Simulation summary

We ran derived from r2SCAN and from the RPA on formation and cohesion (on PBE's orbitals) on Ba2RuH6 (Fm-3m) and found that its shift in formation energy E_f due to the RPA correction is 0.08 eV per atom.
We ran r2SCAN+rVV10 on Na3Ca3AlAs4 (P63mc) and found that its volume is 24.7 Å³/atom. Measurements on it find a volume of 25.07 Å³/atom (diffraction).
We ran PBE on HfTiMo (P4122) and found that its theoretical band gap is 0.00 eV.
We ran r2SCAN+U on Rb2Co2O5 (C2) and found that its largest local moment is 2.75 μ_B, its saturation magnetisation μ_0M_s is 0.00 T and its E(lowest non-FM order) − E(FM) is -451 meV per magnetic atom.
We ran r²SCAN on Mn5Co8Al3 (Pm-3m) and found that its crystallographic density D_x is 7.56 g/cm^3, its E_coh is 4.34 eV per atom and its density of states at the Fermi energy is 0.47 per eV per atom.
When Pb2PtI6 (P21/c) is calculated with r2SCAN+rVV10, the theoretical band gap is 1.82 eV.
We ran r2SCAN+U on manganese(II) oxide (P-43m) and found that its E_FM − E_min (minimum over collinear and non-collinear orders) is 395 meV per magnetic atom.
We ran r²SCAN on Fe5InO9 (P321) and found that its largest local moment is 3.77 μ_B, its saturation magnetisation μ_0M_s is 0.00 T and its E(lowest non-FM order) − E(FM) is -325 meV per magnetic atom.